First-principles data

At the rVV10 level, WTe2 (R3m, no. 160) (remark: doubtful) shows a c-axis lattice thermal conductivity at room temperature of 1.994 W m⁻¹ K⁻¹.
At the PBEsol level, Ga2AlSb3 (P31m, no. 157) (remark: doubtful) shows a c-axis lattice thermal conductivity at room temperature of 26.31 W m⁻¹ K⁻¹ and a direction-averaged lattice contribution to the thermal conductivity at room temperature with every element isotopically pure of 26.20 W m⁻¹ K⁻¹.
According to r2SCAN, CSi5 (I-4m2, no. 119) (remark: doubtful: two programs disagree under PBEsol; metallic, and in good metals electrons carry most of the heat; the lattice part leaves out scattering by electrons, so may be too high) has a c-axis lattice thermal conductivity at room temperature of 37.61 W m⁻¹ K⁻¹.
At the PBEsol level, CuGa3Bi2Te2 (P-4m2, no. 115) (remark: doubtful) shows a c-axis lattice thermal conductivity at room temperature of 5.867 W m⁻¹ K⁻¹.
According to r2SCAN, CdGa4Sb4Te (R3m, no. 160) (remark: doubtful) has a c-axis lattice thermal conductivity at room temperature of 5.789 W m⁻¹ K⁻¹.
At the r2SCAN+D3(BJ) level, PtO2 (P63mc, no. 186) (-2% biaxial strain parallel to (0001)) (remark: doubtful) shows a c-axis lattice thermal conductivity at room temperature of 3.306 W m⁻¹ K⁻¹.
According to rev-vdW-DF2, 1T-SnS2 (remark: doubtful: two programs disagree under rev-vdW-DF2) has a c-axis lattice thermal conductivity at room temperature of 2.150 W m⁻¹ K⁻¹. In the lab, SnS2 (P-3m1) shows a thermal conductivity of 3.45 W/(m K) (nanostructure, 16 nm, in the basal plane, 295 K, microfabricated thermoelectric measurement platform).
According to r2SCAN, Zn5S2Se2Te (R3m, no. 160) (remark: doubtful) has a c-axis lattice thermal conductivity at room temperature of 6.654 W m⁻¹ K⁻¹.
At the PBEsol level, Sr2TeF2 (I4/mmm) (remark: doubtful: two programs disagree under PBEsol) shows a c-axis lattice thermal conductivity at room temperature of 2.841 W m⁻¹ K⁻¹.
According to r2SCAN, In3Al2SbAs4 (R3m) (remark: doubtful: two programs disagree under PBEsol) has a c-axis lattice thermal conductivity at room temperature of 5.580 W m⁻¹ K⁻¹.
According to rev-vdW-DF2, BeS (P-3m1) (remark: doubtful: two programs disagree under rev-vdW-DF2) has a c-axis lattice thermal conductivity at room temperature of 3.392 W m⁻¹ K⁻¹.
According to PBEsol, ordered Si0.5Sn0.5 (P-4m2, no. 115) (remark: doubtful) has a c-axis lattice thermal conductivity at room temperature of 6.944 W m⁻¹ K⁻¹.
According to r2SCAN, chalcopyrite CuBSe2 (remark: doubtful) has a c-axis lattice thermal conductivity at room temperature of 8.172 W m⁻¹ K⁻¹.
At the PBEsol level, AgAlO2 (P63/mmc, no. 194) (remark: doubtful: two programs disagree under PBEsol) shows a c-axis lattice thermal conductivity at room temperature of 33.35 W m⁻¹ K⁻¹.
According to PBEsol, Li2HfF6 (P-31m) (remark: doubtful: two programs disagree under PBEsol) has a c-axis lattice thermal conductivity at room temperature of 3.578 W m⁻¹ K⁻¹.
At the PBEsol level, CsZnSb (P63/mmc, no. 194) (remark: doubtful) shows a c-axis lattice thermal conductivity at room temperature of 1.006 W m⁻¹ K⁻¹.